Calculated properties

- Na<sub>9</sub>ScMo<sub>6</sub>O<sub>24</sub> (R-3): HSE06 theoretical least direct gap 5.74 eV, theoretical band gap with spin-orbit coupling 5.71 eV
- La<sub>2</sub>Fe<sub>2</sub>C<sub>2</sub>N (C2/m): r2SCAN nearest neighbours (Fe–N) 1.90 Å, nearest neighbours (Fe–C) 2.01 Å, nearest neighbours (La–N) 2.54 Å
- Ca<sub>8</sub>Sn<sub>2</sub>Bi (C2/m): r2SCAN electrons per atom (filled shells, Sn 5s) 1.7, band centre from the Fermi level (filled shells, Sn 5s) -7.35 eV, electrons per atom (filled shells, Sn 5p) 4.5, band centre from the Fermi level (filled shells, Sn 5p) -1.90 eV, electrons per atom (filled shells, Bi 6s) 1.9, band centre from the Fermi level (filled shells, Bi 6s) -11.11 eV
- Sr5NbN5 (Pbcm): r2SCAN volume 19.1 Å³ per atom [experiment: volume = 19.22 Å³/atom (diffraction)]